DFT results

## SnPbCs₂Br₆ (Fm3̄m, cubic)
MACE-MPA-0+D3(BJ) (machine-learned potential) results
V/N: 40.7 Å3/atom

## Na₂Cs₃Cl₅ (P4/mmm, tetragonal)
LDA results
V/N: 26.8 Å3/atom

## cubic caesium lead bromide (Pm3̄m, cubic), uniaxial strain ∥ [111]: -0.8%
MACE-MPA-0 (machine-learned potential) results
V/N: 43.4 Å3/atom
measured: unstrained CsPbBr3 (Pm-3m): volume = 40.45 Å³/atom (diffraction)

## Sn₂Au (Fm3̄m, cubic)
PW91 results
V/N: 26.2 Å3/atom
measured: Sn2Au (Pbca): volume = 23.88 Å³/atom (diffraction)

## Hg₄Cd₄Te₇Se (P3m1, trigonal), biaxially strained by +2.4% in the (101̄0) plane
Stillinger-Weber (force field) results
V/N: 33.9 Å3/atom

## ZnMgO₂ (P3m1, trigonal), biaxially strained by +3% in the (112̄0) plane
MACE-MPA-0 (machine-learned potential) results
V/N: 12.7 Å3/atom

## NbTaS₂F₄ (P4/mmm, tetragonal), uniaxial strain ∥ [100]: -2%
PBEsol results
V/N: 18.8 Å3/atom

## PdLi (P6̄m2, hexagonal), biaxially strained by +3% in the (101̄0) plane
r2SCAN results
V/N: 14.4 Å3/atom
measured: unstrained PdLi (P-6m2): volume = 13.85 Å³/atom (diffraction)

## NbTiBaKO₆ (F4̄3m, cubic)
PBEsol results
V/N: 12.6 Å3/atom

## Ti₂Zr₂CN₃ (R3̄m, rhombohedral)
MACE-MPA-0 (machine-learned potential) results
V/N: 11.1 Å3/atom

## HgCdS₂ (P3m1, trigonal)
PBE results
V/N: 26.6 Å3/atom

## 1T-hafnium(IV) selenide (P3̄m1, trigonal), biaxially strained by -1.5% in the (0001) plane
rev-vdW-DF2 results
V/N: 24.7 Å3/atom

## Al₃Ga₃In₂N₈ (Pm, monoclinic), biaxially strained by +0.5% in the (100) plane
PET-OMAD-S (machine-learned potential) results
V/N: 12.1 Å3/atom

## BaSrTi2O6 (Pmm2)
PET-OMAD-S+D3(BJ) (machine-learned potential) results
V/N: 11.9 Å3/atom

## Sn₈CoRu (I4̄c2, tetragonal)
PBEsol results
V/N: 22.4 Å3/atom

## rock salt aluminium nitride
PBE+D3 results
V/N: 8.3 Å3/atom
measured: AlN (P63mc): volume = 10.43 Å³/atom (diffraction)

## Sc₂O₂S (scandium oxysulphide) (P6₃/mmc, hexagonal), uniaxial strain ∥ [11̄00]: +1.5%
PBEsol results
V/N: 13.4 Å3/atom
measured: unstrained Sc2O2S (P63/mmc): volume = 13.43 Å³/atom (diffraction)

## BaSe₃ (barium triselenide) (P4̄2₁m, tetragonal), biaxially strained by +2.25% in the (001) plane
PET-OMAD-S (machine-learned potential) results
V/N: 27.8 Å3/atom
measured: unstrained BaSe3 (P-421m): volume = 28.15 Å³/atom (diffraction)

## SnPbAg₂S₅ (P3m1, trigonal)
LDA results
V/N: 19.7 Å3/atom

## InBi (indium monobismuthide) (R3̄m, rhombohedral)
vdW-DF2 results
V/N: 36.8 Å3/atom
measured: InBi (P4/nmm): volume = 29.88 Å³/atom (diffraction)

## AuHO (Aem2, orthorhombic)
CHGNet 0.3.0+D3(BJ) (machine-learned potential) results
V/N: 12.3 Å3/atom

## Be (beryllium) (P6₃/mmc, hexagonal)
r2SCAN results
V/N: 7.9 Å3/atom
measured: volume = 8.11 Å³/atom (diffraction)

## Si₅GeN₈ (Cc, monoclinic)
PBEsol results
V/N: 10.8 Å3/atom

## D022 Mn3Ga (I4/mmm)
PBEsol results
V/N: 12.1 Å3/atom